First-principles data

* platinum nickel silicide (PtNiSi) (F-43m): MACE-MPA-0 (machine-learned potential) bulk modulus 173 GPa
* Pb2SeTe (R-3m): B3LYP calculated band-gap energy 1.48 eV [experimental value: PbSe0.5Te0.5 (alloy, Fm-3m): band gap = 0.3 eV (300 K, optical gap)]